Computed values

- GaAlS3 (R-3c): MACE-MPA-0 (machine-learned potential) frequency of the lowest Γ-point optical mode (negative values denote imaginary frequencies) -96.99 cm-1
- M'-yttrium tantalate (No. 13): DFT-HSE06 calculated E_g (direct) 6.021 eV; vs measured: YTaO4 (C2/c): band gap 5.0 eV (transmittance)
- Bi2TiFeO6 (No. 38), (001) biaxial strain, ε = -4.5%: rVV10+U magnetic moment 0.40 μB/atom
- LiGaF4 (No. 166): PBE+D3(BJ) (remark: doubtful) hole eff. mass (directional harmonic avg.) 2.946 m0
- Ti4GeSi7 (C2), +3% uniaxial strain along [001]: DFT-PBEsol cell volume per atom 14.3 Å³ per atom
- LiAg2H6 (P321), +3% biaxial strain in the (10-10) plane: DFT-PBEsol cell volume per atom 9.3 Å³ per atom
- CdZrCSe (No. 156), -2% axial strain in the [0001] direction: SevenNet-l3i5 (machine-learned potential) (remark: without LO-TO splitting) maximum zone-center phonon frequency (no LO-TO splitting) 666 cm-1
- Si6Ge5Sn (No. 156): MACE-MPA-0 (machine-learned potential) E_f 0.05 eV atom⁻¹
- K2IrF6 (potassium hexafluoroiridate(IV)) (No. 164): MACE-MPA-0 (machine-learned potential) (remark: without LO-TO splitting) maximum zone-center phonon frequency (no LO-TO splitting) 548 cm-1
- K4Br3Cl (No. 221): DFT-PBE volumetric mass density 2.459 g/cm3, mean nearest-neighbour distance 3.315 Å, a 6.630 Å, mean bond length between the K site and its 6 nearest neighbours 3.315 Å
- HgZnTe2 (No. 156), +1% axial strain in the [0001] direction: DFT-PBEsol (remark: without LO-TO splitting) maximum zone-center phonon frequency (no LO-TO splitting) 169 cm-1
- InGaBAs3 (No. 156): PET-OMAD-S (machine-learned potential) E_f 0.08 eV atom⁻¹
- Ca2CdSnF8 (No. 99): HSE06@PBE calculated E_g 3.35 eV
- wurtzite BeO (P63mc), +2.25% shear strain between [0001] and [11-20]: TPSS total energy per atom referenced to zero strain 1.516 meV atom⁻¹, shear stress component 3.076 GPa
- Cd2Zn3SeTe4 (R3m): rev-vdW-DF2 cell volume per atom 30.8 Å³ per atom
- LiCuTi4S8 (F-43m), +1% uniaxial strain along [111]: DFT-r2SCAN total energy per atom referenced to zero strain 0.576 meV atom⁻¹, uniaxial normal stress (compression negative) 1.023 GPa
- CeTe (cerium monotelluride) (No. 225), (001) biaxial strain, ε = +1.5%: DFT-r2SCAN magnetic moment 0.62 μB/atom
- SiGe (Pmma), +1% biaxial strain in the (010) plane: GFN1-xTB (tight binding) total energy per atom referenced to zero strain 2.022 meV atom⁻¹, mean biaxial stress (tension positive) 1.397 GPa
- InSe (indium monoselenide), freestanding sheet, strained +0.75% along both in-plane axes: TPSS calculated E_g (direct) 1.560 eV
- In3BP2As2 (No. 8): GFN1-xTB (tight binding) cell volume per atom 22.8 Å³ per atom
- perovskite strontium cobaltite, (001) biaxial strain, ε_∥ = -3%, ε_⊥ = 0: MACE-MPA-0 (machine-learned potential) total energy per atom referenced to zero strain 16.05 meV atom⁻¹, mean biaxial stress (tension positive) -7.926 GPa
- Ca3HgO4 (No. 123): DFT-PBE electron effective mass m* 0.33 m0
- La2Ni8ZnGa (No. 187): MACE-MPA-0 (machine-learned potential) cell volume per atom 15.0 Å³ per atom
- NbPSe (No. 71), +2% axial strain in the [010] direction: DFT-PBEsol maximum first-shell P–neighbour separation r_max 2.577 Å, avg. transverse strain ε_T -0.538 %
- Cd2InPO2 (No. 139): MACE-MPA-0 (machine-learned potential) cell volume per atom 17.8 Å³ per atom
- SnSi2O6 (No. 5), -2% axial strain in the [001] direction: DFT-PBEsol hole eff. mass (directional harmonic avg.) 2.815 m0, total energy per atom referenced to zero strain 1.256 meV atom⁻¹, uniaxial normal stress (compression negative) -1.234 GPa
- TaWC2 (No. 164): DFT-PBEsol cell volume per atom 10.9 Å³ per atom
- Ge3Si11 (R3m): Tersoff (force field) cell volume per atom 20.6 Å³ per atom
- In2GaSb3 (No. 44): DFT (LDA) frequency of the lowest Γ-point optical mode (negative values denote imaginary frequencies) 42.16 cm-1
- B1 aluminum nitride: DFT-PBEsol arithmetic mean of the Voigt and Reuss shear moduli 226.0 GPa, Hill-averaged Young's modulus 527.6 GPa, elastic tensor component C11 455.7 GPa, elastic tensor component C12 168.8 GPa, elastic tensor component C44 306.5 GPa; vs measured: AlN (P63mc): shear modulus 137 GPa (ceramic, 298 K), Young's modulus 308 GPa (298 K)
- TaBiI (No. 156): DFT (LDA) calculated E_g 0.00 eV
- MgCd2ZnO4 (No. 6): MACE-MPA-0 (machine-learned potential) B_0 103 GPa